Experiment gives CdSe (P63mc) a band gap of 1.7 eV (bulk). HSE predicts that cadmoselite (cadmium selenide) has a calculated largest Eg near the Fermi energy of 1.789 eV and a calculated highest occupied to lowest unoccupied eigenvalue gap of 1.789 eV.
AM05 gives tetragonal NiCoH₂ (P4/mmm) a net spin moment of 0.32 μB per atom.
PBE+D3(BJ) gives a Zn(Cu) center in rhombohedral CuHFCl (R3m) (-1% biaxial strain in the (0001) plane (indexed on the ordered cell), 1 in 8) an a-axis length of 3.815 Å, a c-axis lattice parameter of 16.52 Å, an average distance from the dopant site to its 3 nearest neighbors of 2.572 Å and a relative variation of the volume per atom of 1.194 %.
GGA-PBE gives C substituting for N (site 3 of 8) in Ge2SiN4 (Pm) (1 in 16) a calculated largest Eg near the Fermi energy of 2.032 eV and a calculated highest occupied to lowest unoccupied eigenvalue gap of 0.621 eV.
r²SCAN gives orthorhombic Ag₂Li₂SO (Immm) a mh* (harmonic average over directions) of 0.875 m_e, a Voigt–Reuss–Hill shear modulus of 8.38 GPa, a Hill-averaged Young's modulus of 23.85 GPa, a frequency of the highest optical mode at Γ in the computed cell of 572.5 cm-1, a mixing energy relative to LiAgO and LiAgS in the I4/mmm structure of 17.93 meV atom⁻¹ and a Poisson's ratio (Voigt–Reuss–Hill average) of 0.422.
When undoped Ga2AsP (alloy, F-43m) is measured, the band gap is 2.0 eV (300 K). r²SCAN predicts that a P(As)[0] center (site 1 of 3) in trigonal Ga₂AsP (P3m1) (cell size N_atoms = 36) has a calculated largest Eg near the Fermi energy of 1.425 eV and a calculated highest occupied to lowest unoccupied eigenvalue gap of 1.425 eV.
WC gives the (100) face of orthorhombic Nb₂AsP (Imm2) (slab thickness = 5.1 Å) a work function of 4.31 eV.
GGA-PBE gives In4P2NSb (Pmm2) an electronic DOS in a window of about ±0.4 eV centered on the Fermi energy of 0.199 states/eV per atom.
GGA-PBEsol gives the (10-10) face of rhombohedral TiHfC₂ (R-3m) (slab thickness = 5.5 Å) a work function of 3.98 eV.
GGA-PBE predicts that the (10-10) surface of CoAl (R-3m) (6.2 Å film) has an electronic DOS in a window of about ±0.2 eV centered on the Fermi energy of 0.959 states/eV per atom, a near-EF spin polarization of -32.13 % and a maximum spin magnetic moment on a single atom of 1.044 μB.
PET-MAD-S 1.6 (machine-learned potential) predicts that orthorhombic Pb₂MoZrHf₂ (Immm) (remark: doubtful: it relaxed to a cell whose proportions differ from the given one's by over 8%) has a bulk modulus of 103 GPa.
MACE-MPA-0 (machine-learned potential) gives a Ce(Si) center in hexagonal Ge₃Si₃N₈ (P-6) (substituted fraction x = 1/6) a substitution energy of 2.20 eV.
GGA-PBE gives the (110) face of cubic SnMn₂W (Fm-3m) (slab thickness = 6.5 Å) (remark: doubtful) a calculated energy gap of 0.00 eV.
GGA-PBE gives a Ga(Ge) center (site 1 of 2) in tetragonal SnHfGe₂O₈ (I-4) (substituted fraction x = 1/8) a substitution energy of 1.46 eV.
GGA-PBEsol predicts that the (11-20) face of trigonal Zn₂Mg₂S₃Se (P3m1) (slab thickness = 3.9 Å) has a nearest-neighbor distance averaged over all atoms of 2.316 Å, an extent of the slab's atomic coordinates along the surface normal of 2.362 Å and a closest atom–atom distance of 2.205 Å.
PBE+rVV10L predicts that Ta substituting for Ti in Ti2AuCuSi4 (P-4m2) (1 in 8) has an electronic DOS in a window of about ±0.4 eV centered on the Fermi energy of 0.402 states/eV per atom.
DFT-LDA gives a nanosheet of monoclinic TaZrS₄ (P2/m) (2-layer stack) an electronic DOS in a window of about ±0.2 eV centered on the Fermi energy of 0.354 states/eV per atom.
DFT-LDA gives a (0001) film of Ag2In3 (about 12 Å thick, with Sb for the outermost In) (remark: doubtful) an electronic DOS in a window of about ±0.2 eV centered on the Fermi energy of 0.457 states/eV per atom.
GGA-PBEsol predicts that orthorhombic GaNiNa₂F₇ (Imma) (remark: not the ground state) has a heat of formation of -2.45 eV atom⁻¹.
r2SCAN+rVV10 predicts that monoclinic Al₈Se₅S₃ (Pm) has a calculated largest Eg near the Fermi energy of 1.457 eV and a calculated highest occupied to lowest unoccupied eigenvalue gap of 1.457 eV.
GGA-PBE gives the (100) face of tetragonal NbVO₄ (I-4m2) (slab thickness = 7.7 Å) a work function of 4.35 eV.
SevenNet-0 (machine-learned potential) gives the (110) face of tetragonal SnPb₃SeTe₃ (P4/mmm) (slab thickness = 16.1 Å) a surface energy γ of 0.13 J/m2.
DFT-LDA gives orthorhombic Al₂InAs₂Sb (Imm2) a calculated direct band gap of 0.600 eV.
GGA-PBEsol predicts that rhombohedral Al₃Co₃Ti₂ (R3m) has an a-axis length of 2.753 Å, a c-axis lattice parameter of 50.66 Å, a calculated density of 5.297 g/cc, a nearest-neighbor distance averaged over all atoms of 2.568 Å and a closest atom–atom distance of 2.421 Å.